DFT results

La2Rh (P-3m1, #164) | DFT-HSE06 | bulk modulus K: 22 GPa
Lu2BiSbO6 (R3, #146) | GAM | average ε∞: 4.110 | polarization-averaged long-wavelength refractive index: 2.027 | refractive index difference ne − no: -0.057
Ga3AlAs3N (Pmm2), on the lattice of Ga3AlP3N | DFT-PBEsol (remark: without LO-TO splitting) | highest Γ-point phonon frequency: 549 cm^-1
CaNbB4 (P6/mmm, #191) | optB88-vdW | cell volume per atom: 10.5 Å³ per atom
Mg2Pb3S5 (R-3m, #166) | DFT-PBEsol (remark: doubtful: the gap is so narrow that the bands may be inverted) | directionally averaged hole effective mass (harmonic mean): 0.238 m0
MgCdZn2S4 (I-42m) | DFT-HSE06 | formation energy per atom: -1.06 eV atom⁻¹
BAl3SbAs3 (P3m1) | DFT-PBEsol (remark: without LO-TO splitting) | highest Γ-point phonon frequency: 595 cm^-1
stannite Cu2ZnSnSe4, -1% biaxial strain in the (110) plane | DFT-r2SCAN | calculated Eg: 0.00 eV [observed: unstrained Cu2ZnSnSe4 (tetragonal (kesterite or stannite), I-4): band gap 0.93 eV (300 K, spectroscopic ellipsometry)]